Simulation summary

## hexagonal SrNiO₃
HSE06 results
volume: 11.9 Å³/atom

## Ca₂Pd₃AgIn₄ (No. 115)
r2SCAN results
volume: 22.6 Å³/atom

## NaSrSb (No. 194), uniaxially strained by +0.5% along [11̄00]
rSCAN results
volume: 32.0 Å³/atom

## Al3Co (Immm)
r2SCAN results
volume: 15.1 Å³/atom

## Zr₄Ir₄FeCoNi₂Al₄ (No. 121)
PBEsol results
volume: 14.8 Å³/atom

## Nb (No. 223)
AM05 results
volume: 18.1 Å³/atom
experiment: Nb (Im-3m): volume 18.56 Å³/atom (diffraction)

## Lu₂Si₂O₇ (No. 12), under 3 GPa
PET-OMat-S (machine-learned potential) results
volume: 12.4 Å³/atom
experiment: Lu2Si2O7 (C2/m) at ambient pressure: volume 12.51 Å³/atom (293 K, diffraction)

## Sc2InS (R3m)
N12 results
volume: 20.1 Å³/atom

## LiH₃N₃C₃Se₃Cl (No. 160), under 4 GPa
rev-vdW-DF2 results
volume: 15.5 Å³/atom

## Fe₄IrNiGe₂ (No. 115)
r2SCAN results
remark: doubtful: it relaxed to a cell whose proportions differ from the given one's by over 8%
volume: 12.4 Å³/atom

## Au₃Ga (No. 71)
optB86b-vdW results
volume: 17.3 Å³/atom

## Pd₅PbAs (No. 123)
PET-MAD-S 1.6 (machine-learned potential) results
volume: 16.8 Å³/atom

## Ba₂GaFe₃O₈ (No. 143)
MACE-MPA-0+D3(BJ) (machine-learned potential) results
remark: not the ground state
volume: 17.0 Å³/atom

## YCuHf₂N₄ (No. 63)
PET-OMat-S (machine-learned potential) results
volume: 12.1 Å³/atom

## CrAs₂Se₆ (No. 146)
rev-vdW-DF2 results
volume: 25.8 Å³/atom

## Al4CO4 (Cmc21)
HSE06 results
volume: 12.4 Å³/atom
experiment: volume 12.46 Å³/atom (diffraction)